First-principles data

monoclinic CO2 (C2, #5) ((001) biaxial strain, ε = -1%) was studied in optB88-vdW, where its V/N equals 9.2 Å3/atom. When unstrained CO2 (Pa-3) is measured, the volume is 14.82 Å³/atom (150 K, diffraction). tetragonal hafnium iridium bismuth antimonide (Hf2Ir2BiSb) (P-4m2, #115) was studied in r2SCAN-L, where its V/N equals 21.6 Å3/atom. orthorhombic titanium tungsten palladium germanide (Ti2WPd3Ge3) (Amm2, #38) was studied in PET-OMAD-S (machine-learned potential), where its V/N equals 15.1 Å3/atom. monoclinic W3Te5Se (Cm, #8) was studied in r2SCAN+rVV10, where its V/N equals 25.1 Å3/atom. Within mBEEF, eta-Ti3N2 (R-3m, #166) (P = 5 GPa) is found to have a V/N of 10.8 Å3/atom. monoclinic cadmium mercury zinc selenide (Cd2Hg2ZnSe5) (Cm, #8) ((001) biaxial strain, ε = +1.5%) was studied in PBEsol, where its V/N equals 27.4 Å3/atom. rhombohedral Mg2SeTe (R-3m, #166) ((0001) biaxial strain, ε = -0.8%) was studied in PBEsol, where its V/N equals 22.7 Å3/atom. Within optPBE-vdW, hexagonal intermetallic ScPtSn (P6_3mc, #186) is found to have a V/N of 20.6 Å3/atom. Measurements on ScPtSn (P-62c) find a volume of 19.13 Å³/atom (diffraction). Within EAM (force field), orthorhombic intermetallic Pd5PtAg2 (Immm, #71) is found to have a V/N of 15.1 Å3/atom. Within SG4, rhombohedral Al2In2As3Sb (R3m, #160) (under uniaxial strain of +2% in the [1-100] direction) is found to have a V/N of 27.0 Å3/atom. Within LCBOP (force field), C (Fd-3m) (+1.5% biaxial strain in the (110) plane) is found to have a V/N of 5.8 Å3/atom. Experimentally, unstrained C (Fd-3m) has a volume of 5.67 Å³/atom (323 K, diffraction). rhombohedral yttrium telluride (Y4Te3) (R-3m, #166) was studied in HSEsol, where its V/N equals 29.5 Å3/atom. Within HSE06, tetragonal potassium aluminum hydride (K2AlH5) (P4/mmm, #123) is found to have a V/N of 15.5 Å3/atom. Within r2SCAN, tetragonal intermetallic MgY2Ag (P4/mmm, #123) is found to have a V/N of 25.7 Å3/atom. Within r2SCAN, orthorhombic Zn2MgSSe2 (Cmc2_1, #36) is found to have a V/N of 22.8 Å3/atom. Within r2SCAN, tetragonal intermetallic ScPt2Ga (I4/mmm, #139) is found to have a V/N of 15.8 Å3/atom. Hf2MoAg (P4/mmm) was studied in vdW-DF3-opt1, where its V/N equals 18.5 Å3/atom. trigonal cobalt bismuth oxide (CoBi2O6) (P-31m, #162) (under uniaxial strain of +2.4% in the [0001] direction) was studied in r2SCAN, where its V/N equals 12.7 Å3/atom. Within HSE06, tetragonal intermetallic CrCu2Pd (P4/mmm, #123) is found to have a V/N of 13.8 Å3/atom. Within SevenNet-0 (machine-learned potential), orthorhombic Ag2BaSiSe4 (I222, #23) is found to have a V/N of 27.3 Å3/atom. Within LDA, tetragonal lithium beryllium arsenide (LiBeAs) (P4/nmm, #129) ((100) biaxial strain, ε = +3%) is found to have a V/N of 14.4 Å3/atom. As measured, unstrained LiBeAs (P4/nmm) has a volume of 14.57 Å³/atom (diffraction). cubic intermetallic CaRuPdIn (F-43m, #216) was studied in WC, where its V/N equals 18.0 Å3/atom. Sc3Zr (Pmm2) was studied in PBEsol, where its V/N equals 23.1 Å3/atom. Au ((111) biaxial strain, ε = -3%) was studied in EAM (force field), where its V/N equals 16.6 Å3/atom. Measurements on unstrained Au (Fm-3m) find a volume of 16.96 Å³/atom (diffraction).